DFT results

compound & space group & method & remark & heat of formation [eV/atom] & observed \\
\hline
ScAl3O6 & Cm & r2SCAN meta-GGA & - & -3.4 & - \\
GaGeScSe4 & I-4m2, No. 119 & PET-OMat-S (machine-learned potential) & - & -0.7 & - \\
ordered Sn0.25Ge0.75Cl2 & P-6m2, No. 187 & r2SCAN+rVV10 & doubtful: it includes the strain energy of another functional's geometry & -0.8 & - \\
cubic KNbO3 & - & DFT (PBEsol) & - & -2.7 & KNbO3 (orthorhombic perovskite, Amm2): formation enthalpy -1336 kJ/mol (powder, 298 K, oxide melt solution calorimetry with thermochemical cycle) \\